Computed values

When Ba7Sr8VO4(O2)14 (P1) is calculated with r²SCAN0, the calculated E_gap is 3.13 eV. When Ni2RhB (Pnma) is calculated with r²SCAN, the largest site-resolved magnetic moment is 0.34 μB, the magnetic polarization J is 0.27 T, the unsigned degree of spin polarisation at EF is 51 % and the min(E_non-FM) − EFM is 10 meV per magnetic atom. We ran QSGW on BiInO4 (Cmmm) and found that its lowest direct quasiparticle bandgap at the QSGW level is 1.88 eV. When copper chromium selenophosphate (CuCrP2Se6) (C2) is calculated with r²SCAN (remark: the magnetic order is undecided), the total magnetic moment per atom is 0.30 μ_B/atom. When K2Zn3Se4 (Ibam) is calculated with r²SCAN, the bulk modulus B0 is 28 GPa. We ran r²SCAN on a neutral gallium monovacancy in TmPt3Ga2 (P63/mmc) (remark: 4f moments left out) and found that its net moment change per monovacancy (ΔM_vac) is 0.00 μB. When Mg6HfS8 (Fm-3m) is calculated with G0W0 from r²SCAN (with r²SCAN's spin-orbit coupling added), the calculated Eg^dir (G0W0+SOC) is 4.03 eV and the calculated Eg,dir − Eg (G0W0+SOC) is 0.00 eV. When 2H-YCuO2 is calculated with derived from HSE06, and from the study of self-trapping (r²SCAN, with the carrier's self-interaction removed), with any spin-orbit correction, the calculated bandgap with any SOC correction, minus the depth of the hole polaron level is 3.22 eV. We ran r²SCAN on the (211) surface of ordered ZnBeTe1.9375S0.0625 (Imm2) and found that its specific surface energy is 0.53 J m⁻². We ran r²SCAN on Cr5Si (Cmmm) and found that its enthalpy of formation is -0.06 eV atom⁻¹. We ran PBEsol on Cu13Ge2 (P-1) and found that its volume per atom is 11.8 Å³/atom. We ran PBEsol on ordered Hg0.5Zn0.5Te (P-4m2) and found that its volume per atom is 31.0 Å³/atom. When Rh3Ga (I4/mmm) is calculated with r²SCAN, the enthalpy of formation is -0.35 eV atom⁻¹. When Fe13Ir3 (Pm-3m) is calculated with r²SCAN, the bulk modulus B0 is 211 GPa. We ran r²SCAN+rVV10 on KNaSe (Pnma) and found that its volume per atom is 27.3 Å³/atom. In experiments on it, the volume is 28.00 Å³/atom (diffraction). When ScCo (Pm-3m) is calculated with r²SCAN, the r.m.s. velocity on the Fermi surface is 5.12 10⁵ m/s, the plasma energy along the a direction is 3.52 eV, the b-axis plasma energy ħω_p is 3.52 eV and the unscreened plasma frequency along c is 3.52 eV. When La16Bi15InO48 (R3) is calculated with B3LYP, the enthalpy of formation is -2.43 eV atom⁻¹. We ran HSE06 on Na4WO5 (P-1) and found that its calculated E_gap is 5.04 eV. When the (20-1) surface of CuZnZrTe3 (C2/m) is calculated with the study of adsorption in BEEF-vdW (on RPBE's structures), the Bayesian error estimate σ for the adsorption energy of hydrogen (BEEF-vdW) is 0.10 eV. When Cu4Mo5O17 (P-1) is calculated with HSE06, the calculated minimum direct energy gap is 1.70 eV. When Ir4Ge5 (P-4c2) is calculated with r²SCAN+rVV10, the enthalpy of formation is -0.35 eV atom⁻¹. We ran r²SCAN on CaCu3Mn2Ru2O12 (Pn-3) (remark: the magnetic order is undecided) and found that its largest site-resolved magnetic moment is 2.75 μB, its magnetic polarization J is 0.30 T, its unsigned degree of spin polarisation at EF is 100 % and its min(E_non-FM) − EFM is -21 meV per magnetic atom. When Ti6PtZn (Pm-3) is calculated with r²SCAN, the bulk modulus B0 is 138 GPa. We ran r²SCAN on the (112) surface of Mn6AlGe (P4/mmm) (remark: on (112), next to Mn) and found that its ΔE‡_diss(H2*, r²SCAN) is 0.04 eV, its energy of dissociatively adsorbed H2 with adjacent fragments, using the r²SCAN functional is -1.30 eV and its ETS for H2 dissociation in r2SCAN is -0.03 eV.